V8O15 [P-1, no. 2] by SevenNet-l3i5 (machine-learned potential) → volume 10.6 Å³/atom; vs experiment: volume = 9.90 Å³/atom (diffraction)
CdZn7O8 [P3m1, no. 156], (11-20) in-plane biaxial strain of -2% by r2SCAN → volume 12.2 Å³/atom
Hf2TiNi4Ge4 [Immm] by PBEsol → volume 14.2 Å³/atom
In5GaP6 [P3m1, no. 156], (0001) in-plane biaxial strain of +2% by GFN1-xTB (tight binding) → volume 26.5 Å³/atom
Ba2Sc2O5 [Pbam, no. 55], at 6 GPa by SevenNet-0 (machine-learned potential) → volume 15.3 Å³/atom
ZrNi2Al5 [I4/mmm, no. 139] by MACE-MPA-0 (machine-learned potential) → volume 14.7 Å³/atom
TaNbC2 [P-3m1], at 16 GPa by PBEsol → volume 12.2 Å³/atom
Sb2Al5P4As3 [R3m, no. 160] by r2SCAN → volume 24.1 Å³/atom
KAgCl3 [R-3c, no. 167], (0001) in-plane biaxial strain of +0.8% by LDA → volume 23.5 Å³/atom
SbF3 (antimony trifluoride) [Fm-3m, no. 225] by BLYP+D3 → volume 12.1 Å³/atom; vs experiment: SbF3 (Ama2): volume = 16.76 Å³/atom (diffraction)
TaMoCo5Ru [P4/mmm, no. 123] by PBEsol → volume 11.8 Å³/atom
Na2CuAsO4 [P1, no. 1] by HSE06 (remark: doubtful) → volume 13.8 Å³/atom
Mo2W2PdPt7 [Pmm2, no. 25], (001) in-plane biaxial strain of +1.5% by EAM (force field) → volume 16.0 Å³/atom
SnPtO4 [Cmmm, no. 65], (100) in-plane biaxial strain of +1.5% by PBEsol → volume 11.8 Å³/atom
In2CAt2 [P-3m1] by rev-vdW-DF2 → volume 26.6 Å³/atom
AlNiO3 [R3c] by PBEsol → volume 8.7 Å³/atom
Sc2S2Te [Immm, no. 71] by r2SCAN → volume 25.2 Å³/atom
Ta2WB6 [R-3m], +1% uniaxial strain along [11-20] by MS-PBEl → volume 9.1 Å³/atom
AlB2-type plutonium diboride [P6/mmm, no. 191], ε_[0001] = +3%, uniaxial by LDA (remark: not the ground state) → volume 10.8 Å³/atom; vs experiment: unstrained PuB2 (P6/mmm): volume = 11.57 Å³/atom (diffraction)
C8H20AuF6N4P [C2/m, no. 12], at 2 GPa by r²SCAN+D3(BJ) → volume 8.2 Å³/atom; vs experiment: C8H20AuF6N4P (C2/m) at ambient pressure: volume = 9.40 Å³/atom (90 K, diffraction)
Ba3IrO6 [C2/m, no. 12], (010) in-plane biaxial strain of -2.4% by MACE-MPA-0 (machine-learned potential) → volume 17.1 Å³/atom
Ce2GaAl4Si [Amm2, no. 38] by MS0 → volume 19.5 Å³/atom
Mo2CrTaN4 [P-3m1, no. 164] by r2SCAN → volume 9.7 Å³/atom
HgGaCl4 [P-1] by HSE06+D3 → volume 29.4 Å³/atom